Within optB88-vdW, ordered GaSe0.5S0.5 (space group P-6m2) is found to have a formation enthalpy of -0.67 eV per atom. Within PBEsol, ordered Si0.5Ge0.3Sn0.2 (space group Imm2) is found to have a formation enthalpy of 0.09 eV per atom. ordered Hf0.25Ti0.5Zr0.25S2 (space group P2/m) was studied in PBE+D3(BJ), where its formation enthalpy equals -1.54 eV per atom. Within r2SCAN, Mg3Zn3S2Se3Te (space group Pm) is found to have a formation enthalpy of -1.11 eV per atom. Within SevenNet-0+D3(BJ) (machine-learned potential), γ-TeO2 (space group P2_12_12_1) is found to have a formation enthalpy of -1.12 eV per atom. In the lab, TeO2 (P41212) shows a formation enthalpy of -1.11 eV/atom (298 K). Within r2SCAN, GeSiO4 (space group Pmn21) (remark: doubtful: it includes the strain energy of another functional's geometry) is found to have a formation enthalpy of -2.36 eV per atom. ordered In0.5Ga0.5AlO3 (space group Cm) was studied in LDA (remark: doubtful: it includes the strain energy of another functional's geometry), where its formation enthalpy equals -2.60 eV per atom. ordered Ga0.5Al0.5P0.5Sb0.5 (space group R3m) was studied in LDA (remark: doubtful: it includes the strain energy of another functional's geometry), where its formation enthalpy equals -0.26 eV per atom. Zn6S4TeSe (space group R3) was studied in PBE+D2 (remark: doubtful: it includes the strain energy of another functional's geometry), where its formation enthalpy equals -0.70 eV per atom. Within LDA, a two-dimensional (2D) nanosheet of Hf2VS4Se2 (space group Cm) (1 layer) (remark: doubtful: it includes the strain energy of another functional's geometry) is found to have a formation enthalpy of -1.29 eV per atom. Cs2ClI (space group R-3m) was studied in LDA, where its formation enthalpy equals -1.97 eV per atom. Within r2SCAN, In2Ga2AsN3 (space group Pm) (remark: doubtful: it includes the strain energy of another functional's geometry) is found to have a formation enthalpy of -0.11 eV per atom. Within LDA, ordered MgSn0.25Ge0.25Si0.5N2 (space group P1) is found to have a formation enthalpy of -1.26 eV per atom. ZrTiSe3Te (space group Pm) was studied in PBE+D3(BJ), where its formation enthalpy equals -1.10 eV per atom. A two-dimensional (2D) nanosheet of ordered Hf0.5Ti0.5GeTe4 was studied in LDA+SOC (remark: doubtful: it includes the strain energy of another functional's geometry), where its formation enthalpy equals -0.33 eV per atom. Within PET-OMat-S (machine-learned potential), ordered Hf0.5Ti0.5NiSn (space group Pmn2_1) is found to have a formation enthalpy of -0.58 eV per atom. ordered In0.5GaAl0.5O3 (space group Cm) was studied in RPBE (remark: doubtful: it includes the strain energy of another functional's geometry), where its formation enthalpy equals -1.80 eV per atom. Sc3B5P8 (space group Pm) was studied in PBEsol, where its formation enthalpy equals -0.45 eV per atom. Within r2SCAN, Si3CO8 (space group C2) is found to have a formation enthalpy of -2.46 eV per atom. rock-salt RbCl (space group Fm-3m) was studied in vdW-DF-cx (remark: doubtful: it includes the strain energy of another functional's geometry), where its formation enthalpy equals -2.28 eV per atom. As measured, RbCl (Fm-3m) has a formation enthalpy of -430.5 kJ/mol (298 K, thermochemical table). Within PET-OMat-S (machine-learned potential), W3Au (space group Fm-3m) is found to have a formation enthalpy of 0.53 eV per atom. SnGePI (space group Pmn2_1) was studied in rev-vdW-DF2, where its formation enthalpy equals -0.30 eV per atom. Within MACE-MPA-0 (machine-learned potential), ordered Ga0.2Al0.8P (space group I-4m2) is found to have a formation enthalpy of -0.59 eV per atom. WGeSi (space group I4mm) was studied in PBE, where its formation enthalpy equals -0.10 eV per atom. Within SevenNet-l3i5 (machine-learned potential), TiNbSi2 (space group Immm) is found to have a formation enthalpy of -0.43 eV per atom. Within PBEsol, RuNiGaAl (space group P4mm) is found to have a formation enthalpy of -0.54 eV per atom. Within SCAN, β-LuAlB4 (remark: doubtful: it includes the strain energy of another functional's geometry) is found to have a formation enthalpy of -0.52 eV per atom. A two-dimensional (2D) nanosheet of ordered AlSe0.5S0.5 (space group R3m) (1 layer) was studied in LDA, where its formation enthalpy equals -0.79 eV per atom. Sr3Sn2O7 (space group Cmcm) was studied in LDA (remark: doubtful: it includes the strain energy of another functional's geometry), where its formation enthalpy equals -2.67 eV per atom. Within PBEsol, SrMnO3 (space group P6_3/mmc) (remark: not the ground state) is found to have a formation enthalpy of -2.32 eV per atom. HfGe2Si3N8 (space group Pm) was studied in optB88-vdW (remark: doubtful: it includes the strain energy of another functional's geometry), where its formation enthalpy equals -0.88 eV per atom. Within MACE-MPA-0 (machine-learned potential), TiHf2NbO8 (space group Pmmm) is found to have a formation enthalpy of -3.28 eV per atom.